DFT results

At the DFT-LDA level, ordered Mg₀.₅Zn₀.₅O (P-6m2, hexagonal) shows a calculated min. direct gap of 1.980 eV. As measured, Mg0.5Zn0.5O (alloy, P63mc) has a band gap of 4.5 eV (film). According to GW (G₀W₀@PBE), TiO₂ (P4₂/nmc, tetragonal) (at the lattice parameters of HfO₂) has a calculated min. direct gap of 3.192 eV. Measurements on unstrained TiO2 (anatase, I41/amd) find a smallest direct gap of 3.5 eV. According to HSE06@PBE, ordered Sn₀.₇₅Ge₀.₂₅O (P2₁, monoclinic) (biaxially strained by -1% in the (010) plane) has a calculated min. direct gap of 2.185 eV. At the LAK level, a sheet of MgAl2H8 (+1.5% biaxial strain in its plane) shows a calculated min. direct gap of 5.367 eV. At the vdW-DF-cx level, cubic TiBaO₃ (sheared by +1.5% between the [001] and [110] axes) shows a calculated min. direct gap of 1.844 eV. When unstrained TiBaO3 (Pm-3m) is measured, the band gap is 3.41 eV (thermal gap from high-temperature equilibrium conductivity (above 600 C), conductivity minimum vs PO2). According to GGA-PBEsol, ordered Ga₀.₂Al₀.₈Sb (Imm2, orthorhombic) (biaxially strained by -1.5% in the (010) plane) has a calculated min. direct gap of 0.959 eV. When Ga0.2Al0.8Sb (alloy, F-43m) is measured, the band gap is 1.49 eV (300 K, cast ingot, p-type 8.6e17 to 2.8e18 cm-3, optical). According to HSE03, Li2PdI6 (I4/mmm) has a calculated min. direct gap of 0.912 eV. At the HSEsol level, SiGe (P3m1) shows a calculated min. direct gap of 1.152 eV. According to PBE0@PBE, Cs6ZnSnS6 (Cm) has a calculated min. direct gap of 3.809 eV. According to PBE+D3(BJ), Zn₃S₂Se (P3m1, trigonal) (biaxially strained by +1.2% in the (11-20) plane) has a calculated min. direct gap of 1.339 eV. According to BLYP, tetragonal InTe (I4/mcm) has a calculated min. direct gap of 0.535 eV. Measurements on InTe (I4/mcm) find a band gap of 0.4 eV (tetragonal TlSe-type, 77 K, scanning tunnelling spectroscopy). At the WC level, In3AlAs4 (Cm) (+2.25% shear strain between [001] and [010]) shows a calculated min. direct gap of 0.151 eV. According to HSE06@PBE, NbTaO₅ (P2/m, monoclinic) (biaxially strained by +2.4% in the (001) plane) has a calculated min. direct gap of 4.500 eV. At the HSE06@PBE level, Ba₂Cs₂Cl₃Br₃ (Pmm2, orthorhombic) (at the lattice parameters of Cs₂Pb₂Cl₃Br₃) shows a calculated min. direct gap of 5.415 eV. At the HSE03 level, GaCuSiO₄ (I2₁2₁2₁, orthorhombic) (at p = 3 GPa) shows a calculated min. direct gap of 1.897 eV. At the GGA-PBE level, Al₂Ga₂InAs₅ (Cm, monoclinic) shows a calculated min. direct gap of 0.547 eV. At the HSE level, RuSe₂ (Pnnm, orthorhombic) shows a calculated min. direct gap of 1.972 eV. At the GLLB-SC level, HgTe (P3₂21, trigonal) shows a calculated min. direct gap of 1.331 eV. Experimentally, HgTe (F-43m) has a band gap of 0.0 eV (300 K). At the r²SCAN level, ordered Ge₀.₂₅Si₀.₇₅C (Cm, monoclinic) shows a calculated min. direct gap of 3.158 eV. At the GW (G₀W₀@PBE) level, ordered Ge₀.₂₅Si₀.₇₅O₂ (Cmmm, orthorhombic) (biaxially strained by +1.6% in the (001) plane) shows a calculated min. direct gap of 6.390 eV. According to HSE, InAl₅N₆ (P2/m, monoclinic) has a calculated min. direct gap of 4.960 eV. According to PW91, ZrTiO4 (Cm) has a calculated min. direct gap of 2.978 eV. Experimentally, ZrTiO4 (alloy, Pbcn) has a band gap of 3.65 eV (diffuse reflectance at room temperature). At the GW (G₀W₀@LDA) level, 3C-SiC (F-43m) shows a calculated min. direct gap of 5.655 eV. Measurements on it find a smallest direct gap of 6.0 eV (cubic, 300 K). At the GW (G₀W₀@PBE) level, 3R-MoS₂ (R3m, rhombohedral) (+2.4% uniaxial deformation along [11-20], cell otherwise fixed) shows a calculated min. direct gap of 2.152 eV.